First-principles data

crystal & symmetry & case & theory & remark & result & measured \\
\hline
Th$_{3}$Si$_{2}$ & P4/mbm & - & hybrid DFT (HSE06) & - & atomic volume 26 Å³/atom & volume 25.50 Å³/atom (diffraction) \\
zinc chromite & Fd$\bar{3}$m & - & RPBE & - & aggregate shear modulus 65.9 GPa; orientation-averaged Young's modulus 174 GPa; ν$_{iso}$ 0.321; single-crystal elastic constant C11 234 GPa; single-crystal elastic constant C12 126 GPa; single-crystal elastic constant C13 126 GPa & - \\
LB4 & I4$_{1}$cd & - & MS2 & - & lattice parameter a 9.439 Å; c 10.543 Å & a = 9.475, c = 10.283 Å (single crystal) \\
alpha-germanium(II) selenide & Pnma & on the r2SCAN+rVV10 structure & HISS & - & computed direct band gap 1.55 eV & smallest direct gap 1.21 eV (orthorhombic layered, 300 K, photoreflectance) \\
CaV2O6 & C2/m & on the r2SCAN structure & r²SCANh & - & computed band gap E$_{g}$ 4.1 eV & - \\
zinc-blende InP & F-43m & - & r²SCAN+D3 & - & incompressibility 71 GPa & bulk modulus 71.1 GPa (zincblende, 300 K, derived from measured elastic constants, ultrasonic wave velocity) \\
B33 ZrNi & Cmcm & - & vdW-DF-cx & - & longitudinal elastic wave velocity 5.15 km/s; shear wave velocity 2.26 km/s; Debye temperature 294 K & Debye temperature 270 K (CrB type) \\
Na2Mg(CO3)2 & R-3 & - & revPBE+D3 & - & aggregate shear modulus 37.7 GPa; orientation-averaged Young's modulus 95.5 GPa; ν$_{iso}$ 0.266; single-crystal elastic constant C11 171 GPa; single-crystal elastic constant C12 43.1 GPa; single-crystal elastic constant C13 28.8 GPa & - \\
BeI2 & I41/acd & - & BLYP & it relaxed far from the starting structure & computed direct band gap 4.10 eV & - \\
Ba$_{9}$SrTi$_{10}$O$_{30}$ & P4 & - & BLYP & it relaxed far from the starting structure; of the electrons alone, at long wavelengths & n 2.28; birefringence 0.236 & - \\
dicobalt silicate & Pnma & - & r²SCAN0 & - & Co spin moment 2.66 Bohr magnetons & ordered moment 3.9 μB (for Co, 4.2 K, Co1 (4a) site, neutron diffraction) \\
Ti3AlC2 & P63/mmc & - & HSE06+D3 & - & Debye temperature 864 K & Debye temperature 758 K (polycrystal, from elastic constants, ultrasonic pulse-echo) \\
zirconium triselenide & P2$_{1}$/m & - & revTPSS & - & lattice parameter a 5.437 Å; b-axis length 3.746 Å; c 9.748 Å; unit cell parameter beta 97.33 degrees & a = 5.415, b = 3.753, c = 9.473 Å (295 K, powder X-ray diffraction, on the paper's own axes) \\
Ta$_{4}$AlC$_{3}$ & P6$_{3}$/mmc & - & AM05 & - & aggregate shear modulus 161 GPa; orientation-averaged Young's modulus 399 GPa; ν$_{iso}$ 0.236; single-crystal elastic constant C11 471 GPa; single-crystal elastic constant C12 161 GPa; single-crystal elastic constant C13 154 GPa & shear modulus 132 GPa, Young's modulus 324 GPa (β, 413 MAX phase), Poisson's ratio 0.23 (β) \\
KY(TeO$_{3}$)$_{2}$ & Pnma & - & B3LYP & - & lattice parameter a 14.008 Å; b-axis length 6.043 Å; c 9.007 Å & a = 13.563, b = 5.991, c = 8.56 Å (298 K, diffraction, on the paper's own axes) \\
Tl$_{2}$BiP$_{2}$S$_{7}$ & C2/c & - & rev-vdW-DF2 & - & formation energy -0.4 eV atom⁻¹ & - \\
KV$_{4}$O$_{10}$ & Cmcm & - & RPBE & it relaxed far from the starting structure; the same as without the splitting, since it is a metal in RPBE & maximum phonon frequency at Γ with the non-analytical term correction 1033 1/cm & - \\
brannerite-type magnesium metavanadate & - & - & BLYP & it relaxed far from the starting structure & lattice parameter a 10.356 Å; b-axis length 3.156 Å; c 13.769 Å; unit cell parameter beta 106.44 degrees & a = 9.28, b = 3.501, c = 6.731 Å (powder, X-ray diffraction, on the paper's own axes) \\
tetraboron carbide & Cm & - & hybrid DFT (HSE06) & - & computed direct band gap 4.14 eV & B4C (R-3m): band gap 2.09 eV (boron carbide, exact stoichiometry not stated; later revised value) \\
B2 RuGa & Pm$\bar{3}$m & - & vdW-DF3-opt2 & - & net magnetic moment μ 0.0 Bohr magnetons per atom & - \\
rock-salt NaF & Fm-3m & - & BEEF-vdW & without LO-TO splitting & maximum zone-center phonon frequency (no LO-TO splitting) 224 1/cm & highest zone-centre phonon 250.5 cm⁻¹ \\
chalcopyrite-type zinc germanium diphosphide & - & - & B3LYP & the highest polar mode's & zone-center TO phonon frequency 380 1/cm & - \\
NaLiHSiB$_{3}$O$_{8}$ & P2$_{1}$/c & - & PET-OMAD, Reuss's bound at 300 K, on a structure that the potential relaxed and DFT didn't & - & incompressibility 50 GPa & - \\
orthorhombic strontium metaplumbate & - & - & revPBE & - & atomic volume 16 Å³/atom & volume 14.54 Å³/atom (diffraction) \\